Q: What does HSE06 give for monoclinic Ga2Cu2SO3 (Cm)?
A: The calculated band-gap energy is 1.28 eV.

Q: What does HSE06 give for orthorhombic AlZn2PdLa (Imm2)?
A: The calculated band-gap energy is 0.00 eV.

Q: What does HSE06 give for hexagonal Ga3As2Sb (P63mc)?
A: The calculated band-gap energy is 0.31 eV.

Task: estimate the HSE06 result for tetragonal Ca2Cs2AsSb (P4mm).
Answer: calculated band-gap energy 2.19 eV

Q: What does PBE0 give for tetragonal Mo2SrBaO8 (I-4m2)?
A: The calculated band-gap energy is 6.17 eV.
As measured, Mo2SrBaO8 (alloy, I41/a) has a band gap of 4.71 eV (nanostructure, UV-visible absorption).

Q: What does r2SCAN give for triclinic Al2In2Sr2Te5Se3 (P1)?
A: The calculated band-gap energy is 1.35 eV.

Q: What does HSE06 give for cubic TiP (Fm-3m) (lattice fixed to that of AlP)?
A: The calculated band-gap energy is 0.00 eV.

Task: estimate the TASK result for trigonal PbRaSO6 (P312).
Answer: calculated band-gap energy 2.47 eV

Task: estimate the HSE06 result for LiZrPtIn (F-43m) (+2% biaxial strain in the (001) plane).
Answer: calculated band-gap energy 1.35 eV

Q: What does HSE06+D3 give for 3R-MoSe2?
A: The calculated band-gap energy is 1.46 eV.
In the lab, MoSe2 (3-layer polytype, R3m) shows an optical gap of 1.51 eV (nanostructure, 2 layers, photoluminescence).

Task: estimate the HSE06 result for Zn4S3Se (R3m).
Answer: calculated band-gap energy 2.73 eV

Task: estimate the LDA result for Ni4TeS3 (Pm).
Answer: calculated band-gap energy 0.00 eV

Q: What does HSE06 give for rhombohedral NbSc2LiO6 (R3) (under biaxial strain of +3% in the (0001) plane)?
A: The calculated band-gap energy is 5.37 eV.

Q: What does DD-r²SCANH give for orthorhombic TaLaO4?
A: The calculated band-gap energy is 5.67 eV.

Task: estimate the PBE0-1/3 result for orthorhombic Zn4Se3Te (Pmm2).
Answer: calculated band-gap energy 3.25 eV

Task: estimate the M06-SX result for rhombohedral Zn2Pb2Se3Te (R3m) (lattice fixed to that of Cd2Zn2Se3Te).
Answer: calculated band-gap energy 0.95 eV

Q: What does HSE06 give for orthorhombic NbTaAsP (Pmm2) (under biaxial strain of -3% in the (001) plane)?
A: The calculated band-gap energy is 0.00 eV.

Task: estimate the optB86b-vdW result for orthorhombic AgZr2Ti (Cmmm).
Answer: calculated band-gap energy 0.00 eV

Task: estimate the r2SCAN result for rhombohedral Ni3Cd2Si (R-3m).
Answer: calculated band-gap energy 0.00 eV

Task: estimate the r²SCAN+SOC result for orthorhombic NbTaHfC2 (Imm2) (under biaxial strain of +1% in the (001) plane).
Answer: calculated band-gap energy 0.00 eV

Task: estimate the GW (G0W0 from r²SCAN) result for trigonal WMnBaO6 (P312) (+1% uniaxial deformation along [11-20]).
Answer: calculated band-gap energy 3.63 eV

Task: estimate the r2SCAN result for Ti2Nb (I4/mmm).
Answer: calculated band-gap energy 0.00 eV
Experiment gives Ti2Nb (phase not stated) a band gap of 0 eV (a metal, no gap).

Task: estimate the r²SCAN+SOC result for monoclinic NbTa3AsN3 (Cm).
Answer: calculated band-gap energy 0.00 eV

Q: What does HSE06 give for triclinic PbB2ZrS3O3 (P1)?
A: The calculated band-gap energy is 3.36 eV.